Calculated properties

crystal & space group & case & method & average volume per atom [A^3/atom] & measured \\
\hline
Pt2CuGa & Cmmm & - & optPBE-vdW & 14.6 & - \\
ordered Ba0.5Sr0.5 & Pm-3m & - & PET-OMAD-S (machine-learned potential) & 55.4 & - \\
YSc2Ga3N6 & P-3m1 & - & GGA-PBEsol & 10.8 & - \\
rock-salt CdS & - & uniaxially strained by -0.5% along [110] & GGA-PBEsol & 19.7 & unstrained CdS (F-43m): volume = 24.81 Å³/atom (diffraction) \\
ordered Mg0.5Zn0.5S0.75Te0.25 & Amm2 & uniaxially strained by -3.6% along [010] & r²SCAN & 23.1 & - \\
AuIn5 & P4/mmm & - & HSE & 24.8 & - \\
Zr5Sn & Cmmm & - & DFT-LDA & 21.3 & - \\
Mg3N2 & P63/mmc & biaxial ε_∥ = -1.5%, (0001) plane & DFT-LDA & 11.9 & - \\
AcAgOSe & P4/nmm & biaxial ε_∥ = +0.5%, (110) plane & MACE-MPA-0+D3(BJ) (machine-learned potential) & 20.1 & - \\
PtNi2Co3 & P4/mmm & - & MACE-MPA-0 (machine-learned potential) & 11.9 & - \\
Zr3RuPd2Al3 & P-62m & - & r²SCAN & 17.6 & - \\
TaNb3AsBi3 & Pmm2 & - & HISS & 21.0 & - \\
LaNiSb2 & P4/nmm & - & r²SCAN+SOC & 24.6 & - \\
TiVSi & P4/nmm & uniaxially strained by +2% along [100] & r²SCAN & 14.3 & - \\
YZr2Rh & P4mm & - & MS-PBEl & 22.4 & - \\
CaPb4S5 & Immm & - & PET-OMAD-S (machine-learned potential) & 25.2 & - \\
LiAgGa2S4 & I-42m & biaxial ε_∥ = +2.4%, (001) plane & SevenNet-l3i5 (machine-learned potential) & 21.5 & - \\
La6Cu3Ni & Amm2 & uniaxially strained by +0.5% along [010] & PET-OMAD-S (machine-learned potential) & 24.4 & - \\
BaZn2Si & R-3m & - & MACE-MPA-0 (machine-learned potential) & 24.7 & - \\
trigonal silver fulminate (AgNCO) & - & - & r²SCAN+D3(BJ)-ATM & 16.2 & volume = 16.27 Å³/atom (diffraction) \\
LaAu2Sn2 & I4/mmm & - & HSE & 24.5 & - \\
ZrAuIn & P-6m2 & - & rev-vdW-DF2 & 20.2 & - \\
Rb2Ra2S3 & C2/m & - & r²SCANh & 43.5 & - \\
LiCaP & P63/mmc & - & PBEsol+D3 & 18.3 & - \\